According to HSE06, the point defect Te$_{\mathrm{P}}$ (site 2 of 3) in strontium phosphide SrP$_{2}$ in #14 (1 out of 24) has a theoretical widest band gap in the vicinity of the Fermi level of 0.506 eV and a theoretical energy of the lowest unoccupied state relative to the highest occupied state of 0.000 eV. Experiment gives undoped SrP2 (P21/c) a band gap of 1.3 eV (UV-vis spectroscopy).